WC gives KRb3AuICl2 in Pm, monoclinic a calculated smallest direct gap of 3.345 eV. DFT (LDA) gives Y2HfGa5 in I4mm, tetragonal a volume of 19 Å³/atom. rVV10 gives ordered Hf0.5Zr0.5SeTe in C2/m, monoclinic (ε_biax = -1.6% in the (100) plane) a lowest optical phonon at the zone centre (negative if imaginary) of 56.74 cm⁻¹. DFT-r2SCAN gives Zr2Al in I4/mmm, tetragonal a volume of 21 Å³/atom. DFT-PBEsol predicts that Zn3SSe2 in I-4m2, tetragonal (ε_biax = +2.4% in the (001) plane) has an energy relative to the unstrained cell of 5.307 meV/atom and a mean in-plane stress, positive in tension of 1.854 GPa. MACE-MPA-0 (machine-learned potential) gives ordered Sc0.25In0.5Al0.25N in Cmmm, orthorhombic a bulk modulus of 190 GPa. BLYP+D3 gives Cs2PoI6 in I4/m (+4.5% biaxial strain in the (001) plane, other dimensions held) (remark: doubtful) a calculated band gap of 1.3 eV. PET-OMat-S (machine-learned potential) gives Ca2Sb2O7 in P-1 a lowest optical phonon at the zone centre (negative if imaginary) of 67.44 cm⁻¹. DFT-PBEsol predicts that Mg2SnS3O in Cm, monoclinic (strained +5.4% in shear between [001] and [010]) has a lowest optical phonon at the zone centre (negative if imaginary) of 73.56 cm⁻¹. DFT-r2SCAN predicts that MgAgSe2O6 in C2/m, monoclinic (-1.2% uniaxial deformation along [100]) has a volume of 15 Å³/atom. DFT-PBEsol predicts that SrPdMg in P-6m2 has a formation energy of -0.4 eV/atom. MVS predicts that ZrVO4 in Pc, monoclinic has a largest spin moment on one atom of 1.002 μB. DFT-r2SCAN predicts that BaO3 in Aea2, orthorhombic (at 2.5 gigapascals) has a volume of 16 Å³/atom. DFT-HSE06 predicts that wurtzite InP in P6_3mc, hexagonal (-0.75% uniaxial deformation along [1-100]) has a calculated band gap of 1.5 eV. When InP (P63mc) is measured, the band gap is 1.42 eV (nanostructure, 300 K, photoluminescence). r2SCAN+D3(BJ) predicts that SrSnO3 in C2/m, monoclinic has a mean electronic relative permittivity of 3.576 and a long-wavelength refractive index (mean over directions) of 1.891. PET-MAD-S 1.6 (machine-learned potential) predicts that Cd3N2 in C2/m, monoclinic (using the Ca3N2 cell parameters) has a lowest optical phonon at the zone centre (negative if imaginary) of -25.43 cm⁻¹.